Task: estimate the PET-OMat-S (machine-learned potential) result for AgAlSr2 (P21/m) (remark: doubtful: it relaxed to a cell whose proportions differ from the given one's by over 8%).
Answer: average volume per atom 33.3 Å³/atom

Q: What does GGA-PBEsol give for scheelite-type LuO4P (001) (thickness t = 8.2 Å)?
A: The γ_surf is 0.80 J/m^2.

Task: estimate the HSE result for Fe4MnNi5 (P4/m) (remark: doubtful: it includes the strain energy of another functional's geometry).
Answer: heat of formation -0.17 eV atom⁻¹

Q: What does SCAN+rVV10 give for Re replacing Cu in BC4CuN4 (P-43m) (sublattice concentration 1/4) (remark: doubtful: it includes the strain energy of another functional's geometry)?
A: The energy of substitution is 4.27 eV.

Task: estimate the HSE result for La2NiO6Ru (010) (P21/c) (thickness t = 11.3 Å).
Answer: γ_surf 1.26 J/m^2

Task: estimate the HSE result for Rh2SnY (100) (I4/mmm) (thickness t = 4.5 Å).
Answer: calculated bandgap 0.00 eV

Q: What does PET-OMat-S (machine-learned potential) give for InSbTe2 (R3m)?
A: The lowest optical phonon frequency at Γ (imaginary shown as negative) is 36.50 cm^-1.

Q: What does rigid-ion Morse (force field) give for O2SrZn (Pnma)?
A: The average volume per atom is 13.9 Å³/atom.
In the lab, it shows a volume of 13.90 Å³/atom (diffraction).

Q: What does OFR2 give for As replacing Se (site 2 of 3) in Cd7MgSe6Te2 (C2) (sublattice concentration 1/18)?
A: The calculated largest energy gap near the Fermi level is 0.851 eV and the calculated HOMO-LUMO energy gap ΔEHL is 0.000 eV.

Q: What does r2SCAN+rVV10 give for Co2MgNb (110) (Fm-3m) (thickness t = 8.4 Å)?
A: The net magnetic moment μ is 0.37 μ_B/atom.

Task: estimate the PBE0 result for O replacing N (next to 1 Zr) in Ba2N4TiZr (P4mm) (sublattice concentration 1/16).
Answer: calculated HOMO-LUMO energy gap ΔEHL 0.000 eV

Q: What does HSE give for Sn replacing P (site 2 of 4) in P3Sr (C2/m) (sublattice concentration 1/24)?
A: The calculated largest energy gap near the Fermi level is 0.553 eV and the calculated HOMO-LUMO energy gap ΔEHL is 0.000 eV.